B2NP (R3m), (11-20) surface, film thickness 8.7 Å by vdW-DF-cx -> valence band maximum below the vacuum level 4.86 eV
Pt by DFT-PBEsol -> orientationally averaged unscreened plasma frequency 8.882 eV, directionally averaged resistivity–mean free path product 3.453 10⁻¹⁶ Ω m² [experimental value: plasma energy = 5.15 eV (Drude fit by eye to infrared optical constants)]
ζ-Fe2N-type W2C, (0 0 1) surface, film thickness 5.2 Å by DFT-PBEsol -> mean NN distance 2.053 Å, slab thickness d between the centres of the outermost atoms 3.508 Å, smallest interatomic separation 2.053 Å
orthorhombic SrZrO3 (Pnma), (1 0 0) surface, film thickness 5.8 Å by DFT (r2SCAN) -> EA 1.41 eV
FeCo4 (C2/m), (0 0 1) surface, film thickness 10.5 Å by DFT-PBEsol -> E_surf 2.92 J/m2
wurtzite AlN (P63mc), (10-10) surface, 16.2 Å film by revTPSS -> computed min. direct gap 3.018 eV [experimental value: bulk AlN (adamantine, P63mc): band gap = 6.2 eV (300 K)]
TiO2(B), (1 0 0) surface, film thickness 5.8 Å by DFT-PBEsol -> mean NN distance 1.836 Å, slab thickness d between the centres of the outermost atoms 4.080 Å, smallest interatomic separation 1.784 Å
SnSiO4 (P21) by SevenNet-0 (machine-learned potential) -> VRH shear modulus G 25.59 GPa, VRH-averaged elastic modulus E 59.44 GPa, largest normal-mode wavenumber at the simulation cell's Brillouin-zone center 1057 cm⁻¹, Poisson's ratio from the Hill-averaged bulk and shear moduli 0.161, longitudinal sound speed in the polycrystalline material 4.125 km/s, transverse wave speed c_T in a polycrystalline solid 2.622 km/s